First-principles data

According to DFT-LDA, TiHf₂C₂N (P3m1) has an average DOS within approximately ±0.2 eV of the Fermi level of 0.215 states/eV per atom.
According to GGA-PBE, ordered W₀.₂₅Mo₀.₇₅ (Cmmm) has an average DOS within approximately ±0.2 eV of the Fermi level of 0.598 states/eV per atom and a Fermi-surface average of v_F of 7.174 10⁵ m/s.
According to PBE+U, Gd3Au3As4 (I-43d) has a formation enthalpy of -0.8 eV atom⁻¹.
At the GGA-PBEsol level, ScTaO₄ (Cmc2₁) (remark: doubtful: it includes the strain energy of another functional's geometry) shows a formation enthalpy of -3.2 eV atom⁻¹.
At the DFT-LDA level, Mn₄HgPb (P6̄m2) shows an average DOS within approximately ±0.2 eV of the Fermi level of 1.020 states/eV per atom, a near-E_F spin polarization of 17.72 % and a maximum local spin moment of 3.155 μB.
According to MS2, orthorhombic La₂TiO₅ (-3% uniaxial strain along [100]) has a theoretical band-gap energy of 3.8 eV.
At the GGA-PBE level, AgCuNiSn (F-43m) (+1.5% biaxial strain in the (001) plane) shows a crystal density of 9.365 g/cm^3, an average nearest-neighbor distance ⟨d_NN⟩ of 2.719 Å, a shortest Ni nearest-neighbour distance of 2.719 Å and a maximum distance from Ni to its first-shell neighbors of 2.719 Å.
At the GGA-PBE level, Cs2Na2Sb2O5 (Cm) (-1% biaxial strain in the (010) plane) shows an elastic strain energy of 0.752 meV per atom and a mean in-plane stress σ_∥ (positive = tensile) of -0.351 GPa.
According to MACE-MPA-0 (machine-learned potential), LiLaCdP₂ (Pmmm) (at 2.5 GPa) has a volume of 20 Å3/atom.
At the GGA-PBEsol level, Fe5Si3 (P63/mcm) (-3.6% biaxial strain in the (0001) plane) shows a unit-cell parameter a of 6.379 Å, a unit-cell edge length c of 4.752 Å, a crystal density of 7.209 g/cm^3, an average nearest-neighbor distance ⟨d_NN⟩ of 2.235 Å, a shortest Si nearest-neighbour distance of 2.219 Å and a maximum distance from Si to its first-shell neighbors of 2.698 Å. In experiments on unstrained Fe5Si3 (Mn5Si3 type, P63/mcm), a = 6.755, c = 4.717 Å and the density is 6.46 g/cm³.
At the HSE06@PBE level, CaAl₂HfO₆ (Imm2) shows a theoretical minimum vertical band gap of 6.052 eV.
At the PET-OMat-S+D3(BJ) (machine-learned potential) level, YCuSe₂ (P2₁/c) (+3% biaxial strain in the (100) plane, other dimensions held) shows an elastic strain energy of 19.02 meV per atom and a mean in-plane stress σ_∥ (positive = tensile) of 4.632 GPa.
According to r2SCAN+rVV10, Hf2SeTe3 (P3m1) (on the lattice of Mo2SeTe3) has a theoretical band-gap energy of 0.0 eV.
At the GGA-PBEsol level, SbBiCl4I4 (Pmmm) (on the lattice of SbNbCl4I4) shows an average DOS within approximately ±0.2 eV of the Fermi level of 0.529 states/eV per atom.
At the r²SCAN level, spinel Sn₂SiN₄ shows a crystal density of 6.700 g/cm^3, an average nearest-neighbor distance ⟨d_NN⟩ of 1.923 Å, a unit-cell parameter a of 8.607 Å and a Sn-site bond length averaged over the 6 nearest neighbours of 2.176 Å.
According to PBE+D4, BaMgSe₂ (R3̄m) (at 6 GPa) (remark: doubtful; without LO-TO splitting) has a highest phonon wavenumber at q = 0 (without LO–TO splitting) of 340 cm-1.
At the DFT-LDA level, CuS₂ (P6₃/mmc) (remark: doubtful) shows an average DOS within approximately ±0.2 eV of the Fermi level of 0.478 states/eV per atom.
According to SevenNet-0 (machine-learned potential), RuNiGe₂ (P4/mmm) (-1.5% biaxial strain in the (001) plane) has a lowest optical phonon frequency at Γ (imaginary shown as negative) of -54.41 cm-1.
At the SCAN level, YPb₃ (Pm3̄m) shows a volume of 28 Å3/atom. Experimentally, it has a volume of 27.89 Å³/atom (diffraction).
At the GGA-PBE level, TiCo₂Ni (R3̄m) shows a formation enthalpy of -0.3 eV atom⁻¹.
According to GGA-PBEsol, fluorite-type CoSi2 (Fm-3m) (-1.5% biaxial strain in the (001) plane) (remark: without LO-TO splitting) has a highest phonon wavenumber at q = 0 (without LO–TO splitting) of 361 cm-1.
According to GGA-PBE, TiSiO₄ (Cmmm) has a crystal density of 4.138 g/cm^3, an average nearest-neighbor distance ⟨d_NN⟩ of 1.840 Å, a unit-cell parameter a of 6.295 Å, a unit cell dimension b of 6.360 Å, a unit-cell edge length c of 2.805 Å and a Ti-site bond length averaged over the 6 nearest neighbours of 1.958 Å.
According to MACE-MPA-0 (machine-learned potential), cubic ZrO₂ (Fm3̄m) (at 12 GPa) has a volume of 11 Å3/atom. As measured, ZrO2 (Fm-3m) at ambient pressure has a volume of 11.34 Å³/atom (diffraction).
According to GGA-PBEsol, Pb₃Bi₂ (P3̄m1) has a lowest optical phonon frequency at Γ (imaginary shown as negative) of 35.54 cm-1.
According to SevenNet-0 (machine-learned potential), Ge₃Hf₃N₈ (P6̄) (remark: without LO-TO splitting) has a highest phonon wavenumber at q = 0 (without LO–TO splitting) of 806 cm-1.
At the GGA-PBE level, TaWO4 (P-6m2) shows an average DOS within approximately ±0.2 eV of the Fermi level of 0.506 states/eV per atom.
At the MACE-MPA-0 (machine-learned potential) level, Sr₂HfRuO₆ (C2/m) (+1% biaxial strain in the (100) plane) shows an elastic strain energy of 2.543 meV per atom and a mean in-plane stress σ_∥ (positive = tensile) of 3.035 GPa.
At the GGA-PBE level, B2 IrAl (at 2 GPa) shows a unit-cell parameter a of 3.007 Å, a crystal density of 13.38 g/cm^3, an average nearest-neighbor distance ⟨d_NN⟩ of 2.604 Å, a shortest Ir nearest-neighbour distance of 2.604 Å, a maximum distance from Ir to its first-shell neighbors of 2.604 Å and a volume change of -0.845 %. Experimentally, IrAl (Pm-3m) at ambient pressure has a = 2.983 Å (powder). Experimentally, IrAl (Pm-3m) at ambient pressure has a density of 13.709 g/cm³ (X-ray).
At the SevenNet-0 (machine-learned potential) level, ordered Ta₁.₆Nb₀.₄B (C2/m) shows a volume of 15 Å3/atom.
At the GGA-PBE level, Rb3NaMg4F12 (Im-3m) (+0.75% biaxial strain in the (111) plane) (remark: doubtful) shows a directional harmonic mean hole mass ⟨1/m_h*⟩⁻¹ of 2.705 m_e.
According to EAM (force field), W₆Ag (Fmmm) (+1.6% biaxial strain in the (100) plane) has an elastic strain energy of 11.20 meV per atom and a mean in-plane stress σ_∥ (positive = tensile) of 6.763 GPa.
According to GGA-PBE, Ti₃GeO₈ (Cmmm) has a volume of 10 Å3/atom.